Computed values

Formula	Symmetry	System	Method	Lattice parameter along the a axis [Å]	Lattice parameter b [Å]	c-axis lattice parameter [Å]	Crystallographic density D$_x$ [g/cm³]	Mean nearest-neighbour distance [Å]	Minimum distance from Cu to its nearest neighbors [Å]	experiment
silver copper sulfide	Cmcm	+1.5% biaxial strain in the (001) plane	PBE	4.033	6.940	8.358	5.777	2.348	2.306	AgCuS (Cmcm): a = 4.06, b = 6.66, c = 7.99 Å (diffraction, on the paper's own axes); unstrained AgCuS (stromeyerite, Cmcm): density 6.26 g/cm³ (calculated from X-ray cell)